- InGa₂Al₃P₆ (space group Pm), +1.5% biaxial strain parallel to (010), zero out-of-plane strain: PBE (remark: doubtful) mean electron effective mass 0.42 m_e
- 1T-TiSe₂, under biaxial strain of -2% in the (0001) plane: LDA mean Fermi velocity 4.885 10⁵ m/s, energy relative to the unstrained cell 8.234 meV/atom, mean in-plane stress, positive in tension -3.060 GPa
- ordered Sn₀.₅Ge₀.₂₅Si₀.₂₅ (space group Pmm2), +2% biaxial strain parallel to (001), zero out-of-plane strain: PBE (remark: without LO-TO splitting) highest zone-center phonon frequency 313 cm-1
- AgCuAl₂ (space group P6̄m2): LDA density of states within about 0.2 eV of the Fermi level 0.227 states/eV per atom, mean Fermi velocity 9.094 10⁵ m/s
- LiAu6Cd (space group P4/mmm): optB86b-vdW formation energy -0.24 eV/atom
- NbWMoS₆ (space group Cm), under biaxial strain of +1.5% in the (010) plane: GFN1-xTB (tight binding) density of states within about 0.2 eV of the Fermi level 0.634 states/eV per atom, energy relative to the unstrained cell 2.801 meV/atom, mean in-plane stress, positive in tension 1.637 GPa
- ordered TiS₁.₇₅Te₀.₂₅ (space group Pm), under biaxial strain of +2% in the (001) plane: LDA (remark: doubtful) density of states within about 0.4 eV of the Fermi level 0.528 states/eV per atom
- ordered In₀.₅Ga₀.₅As (space group Amm2): PET-MAD-S 1.6+D3(BJ) (machine-learned potential) elastic Debye temperature 274.8 K
- CdCl₂, 2D form, biaxially strained in plane by +1%: HSE06 calculated band gap 5.50 eV
- beta-NiAl: CHGNet 0.3.0 (machine-learned potential) volume 12.0 Å³/atom; vs experiment: volume 11.96 Å³/atom (diffraction)
- Ga4Al2P5As (space group Cm), -1% biaxial strain in the (001) plane: HSE06@PBE calculated smallest direct gap 2.181 eV
- TiGeO₄ (space group Cmmm), in the SnGeO₄ lattice: MACE-MPA-0 (machine-learned potential) (remark: without LO-TO splitting) highest zone-center phonon frequency 687 cm-1
- SiO₂ (space group Fddd): HSE06@PBE calculated band gap 7.54 eV; vs experiment: SiO2 (phase not stated): band gap 9.0 eV (indirect)
- LaScSn (space group I4/mmm): PBEsol density of states within about 0.2 eV of the Fermi level 1.498 states/eV per atom, shear modulus (Hill average) 21.38 GPa, Young's modulus (Hill average) 57.26 GPa, elastic constant C11 86.02 GPa, elastic constant C12 48.35 GPa, elastic constant C13 37.06 GPa
- GeBiScTe4, sheet: PBEsol (remark: doubtful) electron affinity 4.79 eV
- SrPbZr2O6 (space group Pmm2), at 5 GPa: PBE longest distance from Sr to its first shell of neighbours 2.817 Å, change in volume -3.646 %